NaLuSe2 in R-3m | sX-LDA | calculated minimum direct band gap 3.552 eV
rhombohedral CdInSbSe in R3m | HSEsol | calculated minimum direct band gap 0.297 eV
(001)-oriented scheelite-type CaMoO₄ surface in I4₁/a, 5.7 Å film | HSE06@PBE | calculated minimum direct band gap 5.510 eV [experiment: bulk CaMoO4 (tetragonal scheelite, I41/a): band gap = 4.5 eV (single crystal, optical absorption)]
monoclinic WMo₂S₅Te in Cm | rVV10 | calculated minimum direct band gap 1.386 eV
(010)-oriented monoclinic Sr₂SbSnP surface in P2₁/m, 4.4 Å film | DFT-HSE06 | calculated minimum direct band gap 1.099 eV
(112̄0)-oriented LiNbO3-type MgTiO₃ surface in R3c, 5.1 Å film | DFT-PBEsol | calculated minimum direct band gap 3.389 eV [experiment: bulk MgTiO3 (R-3): band gap = 3.7 eV (298 K)]
monoclinic HfTiS₄ in C2/m | HSE06+D3 | calculated minimum direct band gap 1.139 eV
(110)-oriented double perovskite NaBa₂O₆I surface, 8.8 Å film | DFT-PBEsol | calculated minimum direct band gap 2.087 eV
monoclinic HgTeSe₂ in C2/m | rVV10 | calculated minimum direct band gap 0.488 eV
(010)-oriented orthorhombic Sc₂S₂Te surface in Immm, 5.1 Å film | DFT-PBEsol | calculated minimum direct band gap 1.719 eV
Cs2AgNbS4 in Fddd, (010) surface, 17.6 Å film | DFT-r2SCAN | calculated minimum direct band gap 1.915 eV
orthorhombic BaCaCdAs₂ in Cmc2₁ | TASK | calculated minimum direct band gap 1.793 eV
(010)-oriented orthorhombic FrPbBi surface in Imm2, 14.3 Å film | DFT-PBEsol | calculated minimum direct band gap 0.353 eV
(100)-oriented tetragonal Cs₂PbCl₂Br₂ surface in I4/mmm, 8.4 Å film | HISS | calculated minimum direct band gap 3.939 eV
(100)-oriented orthorhombic Cd₄HgS₄Te surface in Imm2, 6.4 Å film | DFT-HSE06 | calculated minimum direct band gap 1.632 eV
trigonal BaZrNb₂O₈ in P3̄m1 | DFT-HSE06 | calculated minimum direct band gap 5.701 eV